{"compound": "zinc blende ZnTe", "system": "point defect Mo_Zn, site fraction 1/16", "experimental value": "undoped ZnTe (F-43m): band gap = 2.26 eV (298 K)", "method": "PBEsol", "remark": "doubtful", "calculated width of the largest electronic gap close to EF [eV]": 0.979}
{"compound": "NbVO4", "space_group": "C2/c", "system": "point defect Ni_V, site fraction 1/4", "method": "HSE06", "remark": "doubtful", "calculated width of the largest electronic gap close to EF [eV]": 0.958}
{"compound": "Hf5Se7Te3", "space_group": "Cm", "system": "neutral Te vacancy (site 1 of 3), 30-atom cell", "method": "r2SCAN+rVV10", "calculated width of the largest electronic gap close to EF [eV]": 0.710, "calculated electronic gap between occupied and empty levels [eV]": 0.000}
{"compound": "LiNbO3-type magnesium metatitanate", "system": "point defect Ag_Mg, site fraction 1/8", "experimental value": "undoped MgTiO3 (R-3): band gap = 3.7 eV (298 K)", "method": "PBEsol", "calculated width of the largest electronic gap close to EF [eV]": 2.147, "calculated electronic gap between occupied and empty levels [eV]": 0.000}
{"compound": "SnGe11Si2", "space_group": "Cm", "method": "HSE06", "calculated width of the largest electronic gap close to EF [eV]": 0.353, "calculated electronic gap between occupied and empty levels [eV]": 0.353}
{"compound": "ordered Zr0.5Ti0.5PtSi", "space_group": "P-4m2", "system": "neutral point defect Zr_Ti, 48-atom simulation cell", "method": "DSH", "calculated width of the largest electronic gap close to EF [eV]": 1.558, "calculated electronic gap between occupied and empty levels [eV]": 1.558}
{"compound": "HgAg2SiS2Se2", "space_group": "C2", "system": "point defect Te_Se, site fraction 1/8", "method": "HISS", "calculated width of the largest electronic gap close to EF [eV]": 1.473, "calculated electronic gap between occupied and empty levels [eV]": 1.473}
{"compound": "ordered K0.5Na0.5NbO3", "space_group": "Pm", "system": "point defect Cl_O (site 1 of 6), site fraction 1/24", "method": "HSE06", "calculated width of the largest electronic gap close to EF [eV]": 2.839, "calculated electronic gap between occupied and empty levels [eV]": 0.000}
{"compound": "KGeH3", "space_group": "Pm", "system": "Sb substituting for Ge, 1 in 6", "method": "B1WC", "calculated width of the largest electronic gap close to EF [eV]": 1.895, "calculated electronic gap between occupied and empty levels [eV]": 1.038, "net spin magnetisation per cell [μ_B]": 1, "largest on-site spin moment [μ_B]": 0.228}
{"compound": "Gd2SiO5", "space_group": "P21/c", "system": "Sm substituting for Gd (9-fold site), 1 in 8", "experimental value": "undoped Gd2SiO5 (P21/c): band gap = 5.95 eV", "method": "HISS", "remark": "doubtful", "calculated width of the largest electronic gap close to EF [eV]": 5.602}
{"compound": "CdAg2SiSe4", "space_group": "I-42m", "method": "HSE06", "calculated width of the largest electronic gap close to EF [eV]": 1.383, "calculated electronic gap between occupied and empty levels [eV]": 1.383}
{"compound": "cristobalite-like germanium diselenide", "space_group": "I-42d", "system": "point defect Ta_Ge, site fraction 1/10", "experimental value": "undoped GeSe2 (P21/c): band gap = 2.74 eV (at an unstated temperature)", "method": "vdW-DF2", "calculated width of the largest electronic gap close to EF [eV]": 0.715, "calculated electronic gap between occupied and empty levels [eV]": 0.000}
{"compound": "ordered In0.875Al0.125P", "space_group": "Fmm2", "system": "neutral point defect P_In (site 1 of 3), 32-atom simulation cell", "method": "r2SCAN+rVV10", "calculated width of the largest electronic gap close to EF [eV]": 0.218, "calculated electronic gap between occupied and empty levels [eV]": 0.000}
{"compound": "Cd2OS", "space_group": "Cm", "system": "Se substituting for S (site 1 of 2), 25% Se", "method": "mBEEF", "calculated width of the largest electronic gap close to EF [eV]": 0.578, "calculated electronic gap between occupied and empty levels [eV]": 0.578}
{"compound": "pyrite-type magnesium peroxide", "system": "point defect In_Mg, 25% In substitution", "experimental value": "MgO2 (Pa-3): optical gap = 4.41 eV (nanostructure, UV-Vis absorption)", "method": "MS1", "calculated width of the largest electronic gap close to EF [eV]": 2.354, "calculated electronic gap between occupied and empty levels [eV]": 2.354}
{"compound": "ordered Cd0.6Zn0.4S0.4Te0.6", "space_group": "Cm", "system": "neutral point defect V_S (next to 3 Cd and 1 Zn), 30-atom simulation cell", "method": "HSE06", "calculated width of the largest electronic gap close to EF [eV]": 1.156, "calculated electronic gap between occupied and empty levels [eV]": 1.156}
{"compound": "scheelite-type yttrium orthovanadate", "system": "point defect Bi_Y, site fraction 1/4", "experimental value": "undoped YVO4 (zircon, I41/amd): band gap = 3.8 eV (single crystal, optical absorption and reflectance)", "method": "HSE06", "calculated width of the largest electronic gap close to EF [eV]": 3.953, "calculated electronic gap between occupied and empty levels [eV]": 3.953}
{"compound": "ZrLi2Rb2Te4", "space_group": "C2", "system": "neutral point defect V_Te, 36-atom simulation cell", "method": "HSE06", "calculated width of the largest electronic gap close to EF [eV]": 1.312, "calculated electronic gap between occupied and empty levels [eV]": 1.239}
{"compound": "Cd5ZnS5Se", "space_group": "R3", "method": "DD-r2SCANH", "calculated width of the largest electronic gap close to EF [eV]": 2.490, "calculated electronic gap between occupied and empty levels [eV]": 2.490}
{"compound": "SnMn2CaO6", "space_group": "R3", "system": "point defect In_Sn, site fraction 1/4", "method": "r2SCAN+rVV10", "calculated width of the largest electronic gap close to EF [eV]": 0.613, "calculated electronic gap between occupied and empty levels [eV]": 0.000}
{"compound": "Zn3BeTe4", "space_group": "I-42m", "system": "point defect As_Te, site fraction 1/16", "method": "PBEsol", "calculated width of the largest electronic gap close to EF [eV]": 1.729, "calculated electronic gap between occupied and empty levels [eV]": 0.000}
{"compound": "α-arsenic tritelluride", "space_group": "C2/m", "system": "vanadium-on-tellurium substitution (site 3 of 3), site fraction 1/18", "experimental value": "undoped As2Te3 (monoclinic, C2/m): band gap = 1.0 eV (0 K)", "method": "HSE06+D3(BJ)", "remark": "doubtful", "calculated width of the largest electronic gap close to EF [eV]": 0.412}
{"compound": "Cs2MnSnTe4", "space_group": "P-1", "system": "Fe substituting for Mn, 1 in 4", "method": "PBE0", "calculated width of the largest electronic gap close to EF [eV]": 2.292, "calculated electronic gap between occupied and empty levels [eV]": 2.292, "net spin magnetisation per cell [μ_B]": 19, "largest on-site spin moment [μ_B]": 4.466}
{"compound": "ordered Sn0.125Ge0.625Si0.25", "space_group": "I-4", "method": "DD-RSH-CAM+SOC", "calculated width of the largest electronic gap close to EF [eV]": 0.580, "calculated electronic gap between occupied and empty levels [eV]": 0.580}